Simulation summary

We ran AM05 on Sr2HfSnO6 (I4/m) and found that its computed band-gap energy is 4.14 eV.
When W2MoO9 (P-3m1) (uniaxial strain ∥ [0001]: +0.8%) is calculated with PBEsol, the volume is 13.8 Å^3/atom.
We ran AM05 on Ba2SnNbO6 (P4/mmm) (remark: doubtful) and found that its density of states within about 0.2 eV of the Fermi energy is 0.313 states/eV per atom.
We ran PBE on ZnCu2 (I4/mmm) and found that its density of states within about 0.2 eV of the Fermi energy is 0.281 states/eV per atom.
When Sr2RuNbO6 (P4/mmm) is calculated with PW91, the density of states within about 0.2 eV of the Fermi energy is 0.237 states/eV per atom and the maximum atom-resolved spin moment is 0.868 μB.
We ran HSE06@PBE on In3BP4 (P-43m) (at 0.5 GPa) and found that its computed band-gap energy is 1.10 eV.
When ordered Ga0.4Al0.6N (R3m) is calculated with PBEsol, the lowest ω_opt(Γ) (< 0 if imaginary) is 93.84 1/cm.
When CoPtNi (Imm2) (+0.75% uniaxial strain along [100]) is calculated with CHGNet 0.3.0 (machine-learned potential), the ΔE vs. the undeformed cell is 0.301 meV per atom and the uniaxial stress (tension positive) is 0.922 GPa.
We ran r²SCAN on ZrNbRu2Si2 (Pm) (at p = 6 GPa) and found that its maximum distance from Nb to its first-shell neighbors is 3.385 Å and its volume change is -2.521 %.
When SrCaTi2O6 (Imm2) is calculated with PBE (remark: doubtful: it includes the strain energy of another functional's geometry), the ΔH_f is -3.10 eV per atom.
When BaSrHfTiO6 (P4_2/mmc) is calculated with PBE, the relative energy vs. F-43m ordering is 7.528 meV per atom.
As measured, unstrained TiN (Fm-3m) has a volume of 9.49 Å³/atom (diffraction). When titanium nitride (under biaxial strain of +0.75% in the (001) plane) is calculated with PET-OMAD-S (machine-learned potential), the volume is 9.4 Å^3/atom.
When Al2NP (P3m1) (at p = 15 GPa) is calculated with PET-OMat-S (machine-learned potential), the lowest ω_opt(Γ) (< 0 if imaginary) is 187.1 1/cm.
When GaBNP (P3m1) is calculated with r²SCAN (remark: without LO-TO splitting), the highest-frequency Γ mode without LO–TO splitting is 868 1/cm.
We ran PBEsol on ordered W0.5Mo0.5O3 (P4cc) (at p = 7.5 GPa) and found that its volume is 12.4 Å^3/atom.
When RbF (rock salt, Fm-3m) is measured, the band gap is 10.3 eV (mostly low-temperature values). When rubidium fluoride (F-43m) is calculated with r²SCAN, the computed band-gap energy is 5.37 eV.
We ran LDA on Ru2B3 (P6_3/mmc) (under biaxial strain of -0.5% in the (0001) plane) and found that its density of states within about 0.2 eV of the Fermi energy is 0.203 states/eV per atom, its ΔE vs. the undeformed cell is 0.986 meV per atom and its mean in-plane stress (negative in compression) is -3.395 GPa.
We ran LDA on IrRhAl2 (P4/mmm) (under biaxial strain of +1% in the (001) plane) and found that its density of states within about 0.2 eV of the Fermi energy is 0.278 states/eV per atom, its average v_F is 4.486 10⁵ m/s, its ΔE vs. the undeformed cell is 3.035 meV per atom and its mean in-plane stress (negative in compression) is 3.750 GPa.
When InNbCSn (P3m1) (at p = 0.5 GPa) is calculated with LDA, the density of states within about 0.2 eV of the Fermi energy is 0.480 states/eV per atom and the average v_F is 3.543 10⁵ m/s.
We ran r²SCAN on WNb (Cmmm) and found that its incompressibility is 251 GPa.
When WVSe4 (P21/c) (no spin) is calculated with PBEsol, the volume is 18.7 Å^3/atom.
When Hf3S4Se2 (P-3m1) (P-3m1 configuration, 17% heteroatomic pairs) is calculated with r2SCAN+rVV10 (remark: doubtful: it includes the strain energy of another functional's geometry), the energy relative to the P-3m1 ordering with 33% unlike pairs is 3.229 meV per atom.
When molybdenum sulfide selenide (C2/m) (under biaxial strain of -1% in the (100) plane) is calculated with PBE+D3(BJ), the volume is 18.3 Å^3/atom.
When Se (hexagonal, P3121) is measured, the bulk modulus is 9.1 GPa (298 K). When Se (Pm-3m) is calculated with PBEsol, the incompressibility is 82 GPa.